{"compound": "cubic Li3Al", "space_group": "Fm-3m", "method": "MVS", "density of states within about 0.2 eV of the Fermi level [states/eV per atom]": 0.373, "mean Fermi velocity [10⁵ m/s]": 8.922}
{"compound": "CaPtNiSi2", "space_group": "I-4m2", "method": "GGA-PBEsol", "formation energy [eV/atom]": -0.83}
{"compound": "Cs2PdBr3Cl", "space_group": "Amm2", "method": "AM05", "volume [Å³/atom]": 40.9}
{"compound": "Ag2Cu2TiTe4", "space_group": "I-42m", "system": "-0.75% biaxial strain in the (001) plane", "method": "r2SCAN0", "calculated band gap [eV]": 2.44}
{"compound": "orthorhombic Sr2CaSb2", "space_group": "Cmc21", "method": "r2SCAN+rVV10", "hole mass (harmonic mean over directions) [m_e]": 0.644}
{"compound": "monoclinic YScGa2N4", "space_group": "C2/m", "system": "same cell size and shape as YScIn2N4", "method": "r2SCAN+D3(BJ)-ATM", "lowest optical phonon at the zone centre (negative if imaginary) [cm⁻¹]": -84.91, "mean electronic relative permittivity": 8.831, "long-wavelength refractive index (mean over directions)": 2.972}
{"compound": "CdHg4Zn3S8", "space_group": "R3m", "method": "r2SCAN+D3(BJ)", "mean electron effective mass [m_e]": 0.09}
{"compound": "cubic Sc3InO", "space_group": "Pm-3m", "method": "DFT-LDA", "density of states within about 0.2 eV of the Fermi level [states/eV per atom]": 0.588, "shear modulus (Hill average) [GPa]": 75.08, "Young's modulus (Hill average) [GPa]": 185.9, "elastic constant C11 [GPa]": 215.8, "elastic constant C12 [GPa]": 69.55, "elastic constant C44 [GPa]": 76.41}
{"compound": "rhombohedral CsRb2Au3P2", "space_group": "R-3m", "method": "GGA-PBEsol", "elastic constant C13 [GPa]": 20.70, "elastic constant C33 [GPa]": 52.70, "elastic constant C44 [GPa]": 10.70, "Poisson's ratio (Hill average)": 0.323, "longitudinal speed of sound in a polycrystal [km/s]": 2.300, "transverse speed of sound in a polycrystal [km/s]": 1.175}
{"compound": "trigonal HgCd3Se3Te", "space_group": "P3m1", "system": "same cell size and shape as HgZn3Se3Te", "method": "HSE", "calculated band gap [eV]": 0.66}
{"compound": "orthorhombic TiMoGe2Si2", "space_group": "Amm2", "system": "uniaxial strain ∥ [001]: -1%", "method": "GGA-PBEsol", "lowest optical phonon at the zone centre (negative if imaginary) [cm⁻¹]": 134.9}
{"compound": "orthorhombic V5Fe3", "space_group": "Cmmm", "method": "r²SCAN", "remark": "doubtful: the cells may be in different spin or electronic states, so their differences needn't come from the stated change", "volume [Å³/atom]": 12.8}
{"compound": "orthorhombic SrCaSb2O4Cl2", "space_group": "Amm2", "method": "HISS+SOC", "transverse speed of sound in a polycrystal [km/s]": 2.052, "elastic Debye temperature [K]": 262.6}
{"compound": "2H-ScCuO2", "space_group": "P63/mmc", "system": "+2% uniaxial strain along [0001]", "method": "GGA-PBEsol", "volume [Å³/atom]": 12.6, "measured": "unstrained ScCuO2 (P63/mmc): volume 12.74 Å³/atom (290 K, diffraction)"}
{"compound": "monoclinic ZrW2N3", "space_group": "Cm", "method": "r²SCAN", "calculated band gap [eV]": 0.00}
{"compound": "tetragonal Ga4GeAs2Se", "space_group": "I-42m", "method": "r²SCAN", "hole mass (harmonic mean over directions) [m_e]": 0.125}
{"compound": "trigonal La3LuO6", "space_group": "P3m1", "system": "uniaxial strain ∥ [0001]: +3.6%", "method": "GGA-PBEsol", "volume [Å³/atom]": 15.4}
{"compound": "orthorhombic Cd4HgS4Te", "space_group": "Imm2", "system": "(001) plane strained biaxially by -1%", "method": "HSE", "calculated smallest direct gap [eV]": 1.048, "energy relative to the unstrained cell [meV/atom]": 0.856, "mean in-plane stress, positive in tension [GPa]": -0.503}
{"compound": "tetragonal ScZr3", "space_group": "P4/mmm", "method": "HSE12", "calculated band gap [eV]": 0.00}
{"compound": "hexagonal Na3Ca3AsSb2", "space_group": "P-62m", "method": "HSE", "calculated smallest direct gap [eV]": 1.790}
{"compound": "chalcopyrite InGaP2", "space_group": "I-42d", "method": "GGA-PBEsol", "energy relative to the P-4m2 structure [meV/atom]": -15.91}
{"compound": "rhombohedral nickel(II) stannate", "space_group": "R-3", "system": "uniaxial strain ∥ [11-20]: -2.25%", "method": "GGA-PBEsol", "net magnetic moment [μB/atom]": 0.40}
{"compound": "monoclinic Zn2SnTeSe3", "space_group": "Cm", "method": "PET-MAD-S 1.6 (machine-learned potential)", "formation energy [eV/atom]": -0.58}
{"compound": "Ag3In2GaTe6", "space_group": "C2", "method": "HSE", "volume [Å³/atom]": 33.0}
{"compound": "orthorhombic MgSnAsP", "space_group": "I212121", "method": "r2SCAN+D3(BJ)", "mean electron effective mass [m_e]": 0.13}
{"compound": "monoclinic Hf5TiMo2Ga4", "space_group": "Cm", "method": "SevenNet-0 (machine-learned potential)", "highest zone-centre vibration of the computed cell [cm⁻¹]": 168.8, "energy of mixing from Ti3MoGa2 and Hf3MoGa2 in the Cmmm structure [meV/atom]": 13.87}
{"compound": "rhombohedral InAl3P2As2", "space_group": "R3m", "method": "r2SCAN+D3(BJ)", "calculated band gap [eV]": 1.64}
{"compound": "ZrRu4Si3", "space_group": "P4/mmm", "method": "r²SCAN", "phonon-limited resistivity at 300 K [μΩ cm]": 30.7}
{"compound": "monoclinic Ba2ZnO2Cl2", "space_group": "C2/m", "method": "GGA-PBEsol", "mean electron effective mass [m_e]": 0.44}
{"compound": "Pb2NiF6", "space_group": "P-3", "method": "DFT-LDA", "largest spin moment on one atom [μB]": 1.619}
{"compound": "tetragonal Zr2PdAs3", "space_group": "P-4m2", "method": "r2SCAN+SOC", "volume [Å³/atom]": 18.9}
{"compound": "orthorhombic BaCa3Se4", "space_group": "Cmmm", "method": "SevenNet-l3i5+D3(BJ) (machine-learned potential)", "remark": "without LO-TO splitting", "highest zone-center phonon frequency [cm-1]": 221}